| Crystal | Space group | Case | Method | Calculated band-gap energy [eV] | experiment |
|---|---|---|---|---|---|
| Sc3Zr2TiCo6 | Cmmm | +2.4% biaxial strain in the (001) plane | GGA-PBEsol | 0.00 | - |
| Cs2LiRhF6 | P-3m1 | - | LDA | 2.23 | - |
| Mg2HgZnSeTe3 | Cm | - | HSE | 1.36 | - |
| monoclinic Lu2TaNbSe8 | C2 | - | HSE | 0.36 | - |
| tetragonal Ag2Au | I4/mmm | +3% biaxial strain in the (001) plane | LDA | 0.00 | - |
| orthorhombic ScVO4 | Cmcm | - | GGA-PBEsol | 2.98 | ScVO4 (I41/amd): optical gap = 3.49 eV (77 K, lowest band of the luminescence excitation spectrum) |
| tetragonal NbNO | I4_1md | - | r2SCAN+rVV10 | 1.42 | NbNO (P21/c): optical gap = 2.1 eV (at an unstated temperature, on a film) |
| YInTe2 | Pm | on the lattice of YAlTe2 | LDA | 0.00 | - |
| orthorhombic CdZn3SeS3 | Amm2 | - | GW (G0W0 from r2SCAN) | 2.33 | - |
| rhombohedral LaIrH6 | R-3m | +1.2% biaxial strain in the (11-20) plane | HISS | 3.97 | - |
| Rb2HgSe | Fm-3m | - | M06-SX | 2.73 | - |
| TiN | Cm | - | AM05 | 0.00 | TiN (phase not stated): band gap = 0 eV (metallic, no gap) |